Computed values

formula  symmetry  case  experimental value  theory  remark  result
platinum aluminum germanide (Pt4AlGe3)  Pm  -  -  HSE06  -  volume per atom 16.0 A^3/atom
bixbyite In2O3  Ia-3  +1.2% biaxial strain in the (001) plane  In2O3 (Ia-3): highest zone-centre phonon 636 cm⁻¹ (at 10 K, by Raman spectroscopy, on a single crystal)  r²SCAN  without LO-TO splitting  maximum zone-center phonon frequency (no LO-TO splitting) 610 cm^-1
La2HfZrN2O4  C2  -  -  r2SCAN+D3(BJ)  -  CBM effective mass 0.67 m₀
ordered GaTe0.125Se0.875  P3m1  uniaxially strained by +0.75% along [11-20]  -  B3LYP+SOC  -  calculated band-gap energy 1.39 eV
radium cadmium arsenide (RaCd2As2)  P-3m1  -  -  HSE06  without LO-TO splitting  maximum zone-center phonon frequency (no LO-TO splitting) 163 cm^-1
Zr3S2Se2Te2  P3m1  -  -  rVV10  -  density of electronic states g(E) within roughly 0.2 eV on either side of the Fermi level 0.253 states/eV per atom; polycrystalline shear modulus in the Voigt-Reuss-Hill approximation 19.62 GPa; Young's modulus (Voigt–Reuss–Hill average) 49.14 GPa; elastic constant C11 91.32 GPa; elastic constant C12 21.36 GPa; elastic constant C13 13.15 GPa
ordered Hf0.5Ti1.5N  Amm2  -  -  PBEsol  without LO-TO splitting  maximum zone-center phonon frequency (no LO-TO splitting) 631 cm^-1
B5P4Sb  Imm2  -  -  PBEsol  -  lowest zone-centre optic mode frequency (negative when imaginary) 140.3 cm^-1
gallium antimonide-I  -  -  -  r2SCAN+D3(BJ)  -  volume per atom 28.4 A^3/atom
strontium lead sulfide (Sr2PbS4)  P21/m  -  -  r2SCAN+rVV10  -  E_form -1.47 eV atom⁻¹
Mg-La-Cd compound Mg4LaCd  P4/mmm  -  -  WC  doubtful  density of electronic states g(E) within roughly 0.2 eV on either side of the Fermi level 0.519 states/eV per atom
Ti-Zr-Rh compound Ti4ZrRh  P4/mmm  -  -  PBEsol  -  volume per atom 16.7 A^3/atom